r2SCAN+D3(BJ) predicts that Ac2SeSBr2 (space group P-4m2) ((001) in-plane biaxial strain of +1%) (remark: without LO-TO splitting) has a highest optical phonon frequency at Γ of 215 cm⁻¹.
r²SCAN gives LuWO4 (space group P2/c) (pressurized to 5 GPa) (remark: without LO-TO splitting) a highest optical phonon frequency at Γ of 859 cm⁻¹.
HSE06 gives NbCo2Zn (space group Fm-3m) (+2.4% biaxial strain in the (001) plane, other dimensions held) (remark: doubtful; without LO-TO splitting) a highest optical phonon frequency at Γ of 220 cm⁻¹.
PBEsol predicts that CsRb3TeHI (space group Imm2) (shear strain of +3% between the [100] and [010] directions) (remark: without LO-TO splitting) has a highest optical phonon frequency at Γ of 698 cm⁻¹.
r2SCAN+D4 predicts that AlAsS4 (space group I-4) (remark: without LO-TO splitting) has a highest optical phonon frequency at Γ of 457 cm⁻¹.
PET-MAD-S 1.6 (machine-learned potential) predicts that RbRhS2 (space group R-3m) (remark: without LO-TO splitting) has a highest optical phonon frequency at Γ of 317 cm⁻¹.
PET-MAD-S 1.6 (machine-learned potential) predicts that Sn2GeSi5 (space group Pm) (remark: without LO-TO splitting) has a highest optical phonon frequency at Γ of 465 cm⁻¹.
r²SCAN gives hexagonal InGaO3 (space group P63/mmc) (-0.75% uniaxial strain along [11-20]) (remark: without LO-TO splitting) a highest optical phonon frequency at Γ of 674 cm⁻¹.
PBEsol predicts that In6P3As2Sb (space group P3m1) (remark: without LO-TO splitting) has a highest optical phonon frequency at Γ of 317 cm⁻¹.
r²SCAN gives Rb2TeBr4I2 (space group I4/m) (remark: without LO-TO splitting) a highest optical phonon frequency at Γ of 179 cm⁻¹.
r2SCAN+D3(BJ) predicts that CaClI (space group C2/m) (uniaxially strained by +1.5% along [001]) (remark: without LO-TO splitting) has a highest optical phonon frequency at Γ of 240 cm⁻¹.
r²SCAN predicts that Li3LaSb2 (space group P-3m1) (remark: without LO-TO splitting) has a highest optical phonon frequency at Γ of 368 cm⁻¹.
PET-OMAD-S (machine-learned potential) predicts that HfZrRu2Sb2 (space group P-4m2) (remark: without LO-TO splitting) has a highest optical phonon frequency at Γ of 186 cm⁻¹.
SevenNet-l3i5 (machine-learned potential) predicts that LiScPtSi (space group F-43m) (remark: without LO-TO splitting) has a highest optical phonon frequency at Γ of 295 cm⁻¹.
SevenNet-0 (machine-learned potential) predicts that Ti2W (space group I4/mmm) ((001) in-plane biaxial strain of -3%) (remark: without LO-TO splitting) has a highest optical phonon frequency at Γ of 252 cm⁻¹.
PBEsol gives YScGaN3 (space group P3m1) (remark: without LO-TO splitting) a highest optical phonon frequency at Γ of 613 cm⁻¹.
HSE06 predicts that InGa3P3As (space group Amm2) (uniaxially strained by +0.5% along [001]) (remark: without LO-TO splitting) has a highest optical phonon frequency at Γ of 365 cm⁻¹.
HSE12 predicts that AgPt (space group P4/nmm) (on the lattice of RuPt) (remark: without LO-TO splitting) has a highest optical phonon frequency at Γ of 257 cm⁻¹.
SevenNet-l3i5 (machine-learned potential) gives GaBiS4 (space group Cmmm) (remark: without LO-TO splitting) a highest optical phonon frequency at Γ of 314 cm⁻¹.
vdW-DF3-opt2 gives rock-salt InN (space group Fm-3m) (remark: without LO-TO splitting) a highest optical phonon frequency at Γ of 264 cm⁻¹. Experiment gives InN (F-43m) a highest zone-centre phonon of 457 cm⁻¹ (film, Raman scattering).
r²SCAN gives VTl2F4 (space group I4/mmm) ((001) in-plane biaxial strain of +0.8%) (remark: without LO-TO splitting) a highest optical phonon frequency at Γ of 438 cm⁻¹.
r²SCAN predicts that Mg2CdZnTe4 (space group P-4m2) ((110) in-plane biaxial strain of +2%) (remark: without LO-TO splitting) has a highest optical phonon frequency at Γ of 289 cm⁻¹.
rVV10 predicts that Hf2PtS5Se (space group P3m1) (uniaxially strained by -1% along [1-100]) (remark: without LO-TO splitting) has a highest optical phonon frequency at Γ of 321 cm⁻¹.
r²SCAN gives CsSeO4 (space group P-1) (remark: without LO-TO splitting) a highest optical phonon frequency at Γ of 951 cm⁻¹.
PBEsol predicts that CsY2TlS4 (space group P-6m2) (remark: without LO-TO splitting) has a highest optical phonon frequency at Γ of 304 cm⁻¹.
PBEsol gives BaZn2SnGe (space group Imm2) (remark: without LO-TO splitting) a highest optical phonon frequency at Γ of 201 cm⁻¹.
MACE-MPA-0 (machine-learned potential) predicts that InAl6Sb3As4 (space group C2/m) (remark: without LO-TO splitting) has a highest optical phonon frequency at Γ of 235 cm⁻¹.
PBEsol gives InGa4Al2As7 (space group R3m) (remark: without LO-TO splitting) a highest optical phonon frequency at Γ of 375 cm⁻¹.
r²SCAN predicts that VMo (space group Imma) (same cell size and shape as NbMo) (remark: without LO-TO splitting) has a highest optical phonon frequency at Γ of 205 cm⁻¹.
HSE06 predicts that Cu3AsS4 (space group P-43m) (remark: without LO-TO splitting) has a highest optical phonon frequency at Γ of 353 cm⁻¹.
HSE06 gives CeSnO4 (space group P4/mmm) (-1.5% biaxial strain in the (001) plane) (remark: without LO-TO splitting) a highest optical phonon frequency at Γ of 653 cm⁻¹.
r2SCAN+D3(BJ) predicts that Zr3S2Se4 (space group P3m1) (remark: without LO-TO splitting) has a highest optical phonon frequency at Γ of 324 cm⁻¹.